| compound | space group | system | theory | remark | result | observed |
|---|---|---|---|---|---|---|
| SrZn2GeSi(100) surface | I4mm | film thickness 4.3 Å | N12 | doubtful: it includes the strain energy of another functional's geometry | surface energy 0.89 J/m2 | - |
| La2Ti2SiO9 | C2/m | Mn substituting for Ti (site 1 of 2), 1 in 4 | r²SCAN+rVV10 | - | net spin moment of the cell 3 μB; largest spin moment on one atom 2.589 μB | - |
| Y5AgZn2 intermetallic | Fmmm | - | r²SCAN | - | lattice constant a 10.43 Å; lattice constant b 10.43 Å; lattice constant c 15.30 Å | - |
| BaTa2Se2S4 | Cm | - | HSE | - | mean electron mass 0.90 m_e | - |
| zirconium lead arsenide (Zr5Pb3As) | P63/mcm | point defect Zn(As), 1-in-4 replacement | r²SCAN+SOC | doubtful: it includes the strain energy of another functional's geometry | substitution energy 1.48 eV | - |
| Pt5Cu7 intermetallic | C2/m | (010) surface plane, film thickness 12.1 Å | r²SCAN | - | mean distance to the nearest neighbour 2.568 Å; distance between the film's outermost nuclei 10.68 Å; shortest distance between two atoms 2.513 Å | - |
| Bi2O2Te | I4/mmm | point defect Sb(Te), 1-in-5 replacement | SCAN+rVV10 | - | computed gap between filled and empty levels 0.000 eV | - |
| Ag3PS4 | Pmn21 | point defect Cr(Ag) (site 1 of 2), 1-in-12 replacement | DD-PBE0 | - | computed widest gap near the Fermi level 1.417 eV; computed gap between filled and empty levels 1.417 eV; net spin moment of the cell 5 μB; largest spin moment on one atom 4.025 μB | undoped Ag3PS4 (Pmn21): band gap 2.43 eV (powder, diffuse reflectance) |